* Ga2FeTi2 [I41/amd, no. 141]: r2SCAN site moments (Ti) -0.23 μB, site moments (Fe) 0.68 μB
* Sn3Pt4PdLa2 [P-4m2, no. 115]: r2SCAN plasma frequency 4.21 eV, rms Fermi velocity 5.00 ×10⁵ m/s, resistivity times mean free path 14.9 ×10⁻¹⁶ Ω m², lowest plasma frequency 2.55 eV, highest plasma frequency 4.83 eV, resistivity times mean free path along best axis 11.2 ×10⁻¹⁶ Ω m²
* NaTlO2 [R-3m]: r2SCAN electrons per atom (filled shells, Tl 6s) 0.8, band centre from the valence band top (filled shells, Tl 6s) -4.89 eV, electrons per atom (filled shells, Tl 6p) 0.8, band centre from the valence band top (filled shells, Tl 6p) -2.50 eV, electrons per atom (filled shells, O 2p) 5.0, band centre from the valence band top (filled shells, O 2p) -1.58 eV
* HgFr4Sb2 [R-3m, no. 166]: r²SCAN+rVV10 shifted to the HSE06 gap theoretical onset above band gap 0.85 eV, onset of direct absorption at 10 per μm 2.20 eV, efficiency of an ideal solar cell 0.5 μm thick by direct absorption 12.9 %
* YGdS3 [Pnma, no. 62]: r2SCAN mean electron mass 0.44 m_e
* ZrCs4O4 [P21/c, no. 14]: r²SCAN+rVV10 volume 25.6 Å³/atom; vs experimental value: volume = 26.10 Å³/atom (diffraction)
* SmAuSb2 [P4/nmm]: r²SCAN+rVV10 states at the Fermi level 0.30 per eV per atom
* HfPuSr2O6 [C2/m, no. 12]: r2SCAN effective density of valence states at 300 K 6.6e+20 per cm³, distance to the next valence band of its spin 0.04 eV, distance to the valence top of the other spin 1.86 eV
* RhCo2NiO6 [R3, no. 146]: HSE06 sizes of the largest moments within atomic spheres (Co) 2.39 μB, sizes of the largest moments within atomic spheres (Ni) 1.58 μB, sizes of the largest moments within atomic spheres (Rh) 0.73 μB
* Cr2CaK3O8H [C2/m, no. 12]: r²SCAN+U nearest neighbours (O–H) 1.21 Å, nearest neighbours (Cr–O) 1.69 Å, nearest neighbours (Ca–O) 2.32 Å, nearest neighbours (K–O) 2.65 Å
* γ′-Co3Ti: r2SCAN reflectance (450 nm) 61 %, reflectance (550 nm) 66 %, reflectance (633 nm) 62 %, reflectance (650 nm) 62 %
* GaPd2U [Pnma, no. 62]: r2SCAN electrons per atom (filled shells, Ga 4s) 1.1, band centre from the Fermi level (filled shells, Ga 4s) -6.96 eV, electrons per atom (filled shells, Ga 4p) 2.1, band centre from the Fermi level (filled shells, Ga 4p) -2.95 eV